Calculated properties

r2SCAN+rVV10 gives Gd(OH)3·H2O (P21) an energy gain of the FM state over the most stable alternative spin configuration of -1 meV per magnetic atom.

r²SCAN gives Cu3Au-type NiPt3 a modulus of rigidity of 95 GPa and an elastic modulus (E) of 254 GPa.

r²SCAN gives Li2O6SiTe (R3) an incompressibility of 186 GPa.

r²SCAN gives OU (P63/mmc) a V/N of 15 Å³/atom. Measurements on OU (Fm-3m) find a volume of 14.89 Å³/atom (diffraction).

r²SCAN predicts that FeNi2V (Pmmm) has a largest atomic magnetic moment of 2.78 μB, a J_s of 0.70 T, a Fermi-level spin polarization magnitude of 7 % and an energy gain of the FM state over the most stable alternative spin configuration of 13 meV per magnetic atom.

PBE+U predicts that CrMn2NaO6 (C2/c) (remark: the magnetic order is undecided) has a net magnetic moment μ of 0.9 μB/atom.

r²SCAN predicts that Mn3NiY2 (R-3m) has a largest atomic magnetic moment of 3.69 μB, a J_s of 0.00 T, a Fermi-level spin polarization magnitude of 0.0 % and an energy gain of the FM state over the most stable alternative spin configuration of -95 meV per magnetic atom.

HSE gives Pb2PdBr6 (P21/c) a computed minimum direct energy gap of 2.52 eV.

r²SCAN predicts that GdCmO3 (P-3m1) has an energy above the convex hull of competing phases of 23 meV per atom.

HSE predicts that AgAl2LiS4 (Pc) has a computed band gap of 4.0 eV.

HSE predicts that F2Hg (P4/nmm) has a computed band gap of 2.9 eV.

r²SCAN predicts that ferroelectric LiO3Ta (R3c) has an incompressibility of 133 GPa. As measured, it has a bulk modulus of 124.6 GPa (single crystal, 298 K, constant E, Reuss value from measured single-crystal elastic constants).

r²SCAN gives Sr2NiSi (C2/m) (no spin) an enthalpy of formation of -0.4 eV atom⁻¹.

r2SCAN+U gives CeO4Si (I41/amd) a V/N of 13 Å³/atom. Experimentally, it has a volume of 12.49 Å³/atom (diffraction).

r2SCAN linear response gives Mn2Se3 (P-3m1) (transition: Curie) a Weiss constant θ from linear-response J_ij of 883 K, a magnon bandwidth from linear-response theory of 159 meV and a spin wave stiffness coefficient calculated by the linear-response method of 354 meV Å².

r²SCAN gives K2P3 (Fmmm) a computed band gap of 0.9 eV.